{"compound": "VSeS", "space_group": "P3m1, #156", "system": "3 + 3 superlattice", "method": "r²SCAN+D3(BJ)", "remark": "doubtful", "volume [Å³/atom]": 18.9}
{"compound": "Cs₂MnCdBr₆", "space_group": "P-6m2, #187", "system": "2 + 2 superlattice", "method": "PET-OMat-S (machine-learned potential)", "remark": "not the ground state", "volume [Å³/atom]": 36.3}
{"compound": "ZnInAsSe", "space_group": "R3m, #160", "method": "SevenNet-0 (machine-learned potential)", "volume [Å³/atom]": 26.9}
{"compound": "SiGeS₄", "space_group": "P-3m1, #164", "system": "1 + 1 superlattice", "method": "rVV10", "volume [Å³/atom]": 19.5}
{"compound": "WC-type zirconium monotelluride", "observed": "volume 23.63 Å³/atom (diffraction)", "method": "SCAN", "volume [Å³/atom]": 24.0}
{"compound": "clausthalite (lead(II) selenide)", "observed": "volume 28.45 Å³/atom (120 K, diffraction)", "method": "GAM", "volume [Å³/atom]": 32.5}
{"compound": "rhombohedral perovskite BiAlO₃", "method": "PBEsol", "volume [Å³/atom]": 11.0}
{"compound": "Ta2Mo2CoIrRh2", "space_group": "Pmmm", "system": "1 + 1 superlattice", "method": "HSE12", "volume [Å³/atom]": 14.5}